The point defect Zn_Co in SrY3Co (space group R-3m) (1/7 substitution) was studied in DFT-r2SCAN, where its a-axis lattice constant equals 7.696 Å, its c-axis length equals 9.422 Å, its mean distance between the dopant and its 6 nearest neighbours equals 2.885 Å and its volumetric strain based on volume per atom equals 2.052 %.
Within DFT-r2SCAN, the point defect Co_Ni in Rh2PtNi (space group P4/mmm) (1/8 substitution) is found to have an a-axis lattice constant of 3.771 Å, a c-axis length of 3.801 Å, a mean distance between the dopant and its 12 nearest neighbours of 2.670 Å and a volumetric strain based on volume per atom of 0.053 %.
Within DFT-HSE06, C substituting for P in Rb2Mg3GeP4 (space group C222) (1 in 16) is found to have an a-axis lattice constant of 5.969 Å, a unit-cell edge length b of 14.40 Å, a c-axis length of 5.973 Å, a mean distance between the dopant and its 4 nearest neighbours of 2.148 Å and a volumetric strain based on volume per atom of -0.874 %.
Within DFT-r2SCAN, the point defect Ta_Ti in TiIrGe (space group P63/mmc) (1/12 substitution) is found to have an a-axis lattice constant of 4.339 Å, a c-axis length of 5.474 Å, a mean distance between the dopant and its 14 nearest neighbours of 2.847 Å and a volumetric strain based on volume per atom of 0.408 %.
In substituting for Pb (6-fold site) in Rh3Pb2S2 (space group R-3m) (1 in 8) was studied in DFT-r2SCAN, where its a-axis lattice constant equals 5.732 Å, its c-axis length equals 13.92 Å, its mean distance between the dopant and its 6 nearest neighbours equals 2.810 Å and its volumetric strain based on volume per atom equals -0.771 %.
Within DFT-r2SCAN, RhCu2Zn5 (space group C2/m) is found to have an a-axis lattice constant of 5.392 Å, a unit-cell edge length b of 5.392 Å and a c-axis length of 7.616 Å.
The point defect N_B (next to 6 B) in B13C2 (space group R-3m) (N doping level: 1.92%) was studied in DFT-r2SCAN, where its a-axis lattice constant equals 5.622 Å, its c-axis length equals 12.09 Å, its mean distance between the dopant and its 6 nearest neighbours equals 1.783 Å and its volumetric strain based on volume per atom equals -0.774 %.
Within DFT-r2SCAN, CsK2OsO4 (space group I-4m2) is found to have an a-axis lattice constant of 6.435 Å and a c-axis length of 7.675 Å.
Ni3Cu3S8 (space group R-3m) was studied in DFT-r2SCAN, where its a-axis lattice constant equals 6.776 Å and its c-axis length equals 16.59 Å.
Within DFT-r2SCAN, the point defect In_Zn in ilmenite ZnSnO3 (1/8 substitution) is found to have an a-axis lattice constant of 5.352 Å, a c-axis length of 14.20 Å, a mean distance between the dopant and its 6 nearest neighbours of 2.194 Å and a volumetric strain based on volume per atom of 2.380 %.
CeRuSiH (space group P4/nmm) was studied in DFT-PBEsol, where its a-axis lattice constant equals 4.128 Å, its c-axis length equals 7.031 Å, its ρ equals 7.491 g/cm³, its average distance from each atom to its closest neighbor equals 2.383 Å and its closest atom–atom distance equals 2.382 Å. Experimentally, CeRuSiH (P4/nmm) has a = 4.18, c = 7.512 Å.
Within DFT-r2SCAN, the point defect Bi_Au in alpha-TiAu (1/16 substitution) is found to have an a-axis lattice constant of 3.348 Å, a c-axis length of 6.109 Å, a mean distance between the dopant and its 14 nearest neighbours of 3.071 Å and a volumetric strain based on volume per atom of 1.713 %.
Within DFT-r2SCAN, Nb substituting for Hf in HfTi4Al2C3 (space group R3m) (1 in 4) is found to have an a-axis lattice constant of 3.102 Å, a c-axis length of 48.85 Å, a mean distance between the dopant and its 3 nearest neighbours of 2.174 Å and a volumetric strain based on volume per atom of -0.729 %.
Zn substituting for Si (8-fold site) in CaNi4Si6 (space group I-42m) (1 in 18) was studied in DFT-r2SCAN, where its a-axis lattice constant equals 6.084 Å, its c-axis length equals 8.365 Å, its mean distance between the dopant and its 8 nearest neighbours equals 2.582 Å and its volumetric strain based on volume per atom equals 0.327 %.
Si substituting for Bi (9-fold site) in Ba10Bi4O3 (space group I4/mmm) (1 in 8) was studied in DFT-r2SCAN, where its a-axis lattice constant equals 5.390 Å, its c-axis length equals 40.27 Å, its mean distance between the dopant and its 9 nearest neighbours equals 3.606 Å and its volumetric strain based on volume per atom equals -0.232 %.
The point defect Hf_Ga (6-fold site) in β-Ga2O3 (space group C2/m) (1/12 substitution) was studied in DFT-r2SCAN, where its a-axis lattice constant equals 12.45 Å, its unit-cell edge length b equals 3.086 Å, its c-axis length equals 5.888 Å, its mean distance between the dopant and its 6 nearest neighbours equals 2.092 Å and its volumetric strain based on volume per atom equals 4.574 %.
Within DFT-r2SCAN, TlCoCl3 (space group P63/mmc) is found to have an a-axis lattice constant of 6.921 Å, a c-axis length of 5.917 Å, a ρ of 5.002 g/cm³, an average distance from each atom to its closest neighbor of 2.640 Å and a closest atom–atom distance of 2.435 Å. As measured, TlCoCl3 (P63/mmc) has a = 6.907, c = 5.981 Å (X-ray powder photographs).
Within DFT-r2SCAN, Al substituting for Zn in LaPt4Zn (space group Cmmm) (1 in 6) is found to have an a-axis lattice constant of 5.558 Å, a unit-cell edge length b of 8.923 Å, a c-axis length of 4.425 Å, a mean distance between the dopant and its 8 nearest neighbours of 2.613 Å and a volumetric strain based on volume per atom of 0.002 %.
Within DFT-PBEsol, the point defect Hg_Al in FeCoAl2 (space group P4/mmm) (+2.25% equibiaxial strain parallel to (001), Hg doping level 25%) is found to have an a-axis lattice constant of 2.894 Å, a c-axis length of 5.929 Å, a mean distance between the dopant and its 14 nearest neighbours of 2.731 Å and a volumetric strain based on volume per atom of 6.340 %.
Within DFT-PBEsol, Zr2Ta2MoC5 (space group C2/m) is found to have an a-axis lattice constant of 5.515 Å, a unit-cell edge length b of 3.184 Å and a c-axis length of 13.09 Å.
Within DFT-r2SCAN, NaBi2 (space group Fd-3m) is found to have an a-axis lattice constant of 9.333 Å.
Within DFT-r2SCAN, Mg2PbF6 (space group P-31m) is found to have an a-axis lattice constant of 5.253 Å and a c-axis length of 5.211 Å.
In6Sn7 (space group R-3m) was studied in DFT-PBEsol, where its a-axis lattice constant equals 6.424 Å, its c-axis length equals 30.21 Å, its ρ equals 7.012 g/cm³, its average distance from each atom to its closest neighbor equals 3.104 Å and its closest atom–atom distance equals 3.051 Å.
Au3Al2 (space group Pnma) was studied in DFT-r2SCAN, where its a-axis lattice constant equals 12.12 Å, its unit-cell edge length b equals 3.625 Å, its c-axis length equals 8.041 Å, its ρ equals 12.13 g/cm³, its average distance from each atom to its closest neighbor equals 2.590 Å and its closest atom–atom distance equals 2.579 Å.
Within DFT-r2SCAN, the point defect Al_Si in ordered Ge0.875Si0.125 (space group P21/m) (1/4 substitution) is found to have an a-axis lattice constant of 9.519 Å, a unit-cell edge length b of 3.988 Å, a c-axis length of 9.536 Å, a mean distance between the dopant and its 4 nearest neighbours of 2.455 Å and a volumetric strain based on volume per atom of 0.804 %.
Within DFT-r2SCAN, the point defect Nb_Si in hexagonal CrSi2 (1/18 substitution) is found to have an a-axis lattice constant of 4.409 Å, a c-axis length of 6.390 Å, a mean distance between the dopant and its 10 nearest neighbours of 2.587 Å and a volumetric strain based on volume per atom of 3.168 %.
Within DFT-r2SCAN, Sc3AsTe (space group P21/m) is found to have an a-axis lattice constant of 6.508 Å, a unit-cell edge length b of 3.976 Å, a c-axis length of 8.800 Å, a ρ of 4.946 g/cm³, an average distance from each atom to its closest neighbor of 2.796 Å and a conventional unit cell angle β of 95.82 degrees.
The point defect Bi_Ca in CaPdF4 (space group I4/mcm) (1/4 substitution) was studied in DFT-r2SCAN, where its a-axis lattice constant equals 5.546 Å, its c-axis length equals 10.76 Å, its mean distance between the dopant and its 8 nearest neighbours equals 2.358 Å and its volumetric strain based on volume per atom equals 2.831 %.
Within DFT-r2SCAN, Ta3W2Mo (space group P3m1) is found to have an a-axis lattice constant of 4.579 Å, a c-axis length of 5.532 Å, a ρ of 16.64 g/cm³, an average distance from each atom to its closest neighbor of 2.745 Å and a closest atom–atom distance of 2.737 Å.
Within DFT-r2SCAN, ordered In1.5Ga1.5Se4 (space group R-3m) is found to have an a-axis lattice constant of 7.988 Å and a c-axis length of 18.96 Å.
Mg7Sc (space group Fm-3m) was studied in DFT-r2SCAN, where its a-axis lattice constant equals 9.035 Å.
CaPd6In6 (space group C2/m) was studied in DFT-r2SCAN, where its a-axis lattice constant equals 10.69 Å, its unit-cell edge length b equals 9.743 Å and its c-axis length equals 5.610 Å.